PET-MAD-S 1.6+D3(BJ) (machine-learned potential) gives AgSbS (C2/m) (remark: without LO-TO splitting) a maximum zone-center phonon frequency (no LO-TO splitting) of 278 cm⁻¹. HSE predicts that ZrMoNiSi3 (zirconium molybdenum nickel silicide) (Amm2) (remark: without LO-TO splitting) has a maximum zone-center phonon frequency (no LO-TO splitting) of 388 cm⁻¹. r²SCAN gives Zr4Nb4SiGe3 (I4mm) (remark: without LO-TO splitting) a maximum zone-center phonon frequency (no LO-TO splitting) of 346 cm⁻¹. GGA-PBEsol predicts that BaSrGe2O6 (Fm-3m) (remark: without LO-TO splitting) has a maximum zone-center phonon frequency (no LO-TO splitting) of 728 cm⁻¹. GGA-PBEsol gives Cs2K3NaH4Cl2 (C2) (remark: without LO-TO splitting) a maximum zone-center phonon frequency (no LO-TO splitting) of 933 cm⁻¹. r2SCAN+D3(BJ) gives ZrS3 (zirconium sulfide) (P21/m) (ε = +3% along [010], all other strain components zero) (remark: without LO-TO splitting) a maximum zone-center phonon frequency (no LO-TO splitting) of 542 cm⁻¹. When unstrained ZrS3 (P21/m) is measured, the highest zone-centre phonon is 525 cm⁻¹ (Raman). r²SCAN predicts that BaCaCdAs2 (barium calcium cadmium arsenide) (Cmc21) (remark: without LO-TO splitting) has a maximum zone-center phonon frequency (no LO-TO splitting) of 233 cm⁻¹. HSEsol predicts that IrNi2MgB (P4/mmm) (remark: without LO-TO splitting) has a maximum zone-center phonon frequency (no LO-TO splitting) of 747 cm⁻¹.